DFT results

| crystal | space group | case | measured | method | remark | result |
|---|---|---|---|---|---|---|
| rock-salt LiBr | Fm-3m | - | Poisson's ratio 0.259 (rock salt, 300 K, Hill average of single-crystal elastic constants, ultrasonic pulse), longitudinal speed of sound 3.62 km/s (at 298 K), transverse speed of sound 2.072 km/s (isotropic speed), Debye temperature 250.6 K (rock salt, 295 K, from elastic constants, Hill average of room-temperature elastic constants) | GGA-PBE | - | Poisson's ratio (Hill) 0.219; aggregate compressional wave velocity VP 3.789 km/s; polycrystalline shear wave velocity 2.274 km/s; θD from the mean sound velocity 271.0 K |
| MoSeTe | P-6m2 | - | - | LDA | without LO-TO splitting | maximum zone-center phonon frequency (no LO-TO splitting) 343 cm^-1 |
| klockmannite CuSe | P63/mmc | +2.4% uniaxial strain along [0001] | - | GGA-PBEsol | - | mean density of states in a window of roughly ±0.4 eV centred on EF 0.323 states/eV per atom; E_strain 4.279 meV/atom; uniaxial stress σ (positive in tension) 2.941 GPa |
| ZnSnO3 | C2/m | -1.5% uniaxial strain along [001] | - | rigid-ion Morse (force field) | - | E_strain 1.034 meV/atom; uniaxial stress σ (positive in tension) -1.780 GPa |
| tantalum niobium vanadium carbide Ta5NbV2C8 | P2/m, monoclinic | - | - | PET-MAD-S 1.6 (machine-learned potential) | - | atomic volume 11 Å^3/atom |
| ordered Sn0.75Si0.25Se2 | C2/m, monoclinic | - | - | GGA-PBEsol | - | ΔEf -0.2 eV per atom |
| W2NbCrN4 | P3m1 | -2% biaxial strain in the (0001) plane | - | GGA-PBEsol | - | atomic volume 9 Å^3/atom |
| anatase titanium dioxide | I41/amd, tetragonal | +1.6% (100) biaxial strain, out-of-plane dimension fixed | unstrained TiO2 (anatase, I41/amd): hole mass 0.8 m_e | r²SCAN | - | hole eff. mass (directional harmonic avg.) 1.510 m₀; E_strain 7.107 meV/atom; average in-plane stress (tensile positive) 6.473 GPa |
| Ag3Cd | Pnnm | - | - | GGA-PBEsol | - | mean density of states in a window of roughly ±0.2 eV centred on EF 0.270 states/eV per atom |
| iron tungsten antimonide Fe3WSb4 | P2/m, monoclinic | - | - | MACE-MPA-0 (machine-learned potential) | - | K0 104 GPa |
| SnGeO4 | Cmmm | - | - | GW (G₀W₀@PBE) | - | calculated energy band gap 2.8 eV |
| Na5CoSO2 | P4/mmm | -0.5% biaxial strain in the (001) plane | - | GGA-PBE | - | frequency of the lowest Γ-point optical mode (negative values denote imaginary frequencies) 79.66 cm^-1 |